r²SCAN+rVV10 gives monoclinic W₃NiB₄ [Cm] a V/N of 9.9 Å³/atom.

DFT-PBEsol gives monoclinic SnGe₂ [C2/m] a V/N of 26.6 Å³/atom.

MS0 gives Ni5PtB6 [Cm] a V/N of 9.0 Å³/atom.

rMS-RPBEl gives orthorhombic ordered Cs₂AuP₀.₅As₀.₅ [Amm2] a V/N of 39.6 Å³/atom.

MACE-MPA-0 (machine-learned potential) gives Ti4O [Pm-3m] a V/N of 13.8 Å³/atom.

PBEsol+D3(BJ) gives tetragonal ordered AlAs₀.₅Sb₀.₅ [P-4m2] (-0.5% uniaxial strain parallel to [110]) a V/N of 25.1 Å³/atom.

DFT-PBEsol gives cubic RhZrLiGe [F-43m] a V/N of 14.8 Å³/atom.

LAK predicts that defect chalcopyrite Al₂CdSe₄ [I-4] has a V/N of 27.1 Å³/atom. When it is measured, the volume is 25.20 Å³/atom (diffraction).

PET-OMAD-S (machine-learned potential) gives MgIr2Ga [P4/mmm] (+1.5% biaxial strain in the (100) plane) a V/N of 14.2 Å³/atom.

DFT-HSE06 predicts that tetragonal VTiGe [I4/mmm] has a V/N of 14.8 Å³/atom.

mBEEF predicts that tetragonal MgAgCaSi₂ [I-4m2] has a V/N of 19.8 Å³/atom.

DFT-PBEsol predicts that hexagonal Al₃CoSc₃Ge₂ [P-62m] (+0.5% biaxial strain parallel to (10-10)) has a V/N of 16.6 Å³/atom.

DFT-r2SCAN gives epsilon-TaN [P-62m] a V/N of 11.4 Å³/atom. Experimentally, it has a volume of 11.34 Å³/atom (diffraction).

PBEsol+D3(BJ) gives cubic BiSnCu [F-43m] a V/N of 22.7 Å³/atom.

DFT-PBEsol gives Ba2Cu2SSe2 [C2/m] a V/N of 23.4 Å³/atom.

PBEsol+D3(BJ) gives rhombohedral CsBrF₆ [R-3m] a V/N of 17.9 Å³/atom. In the lab, CsBrF6 (R-3) shows a volume of 17.48 Å³/atom (diffraction).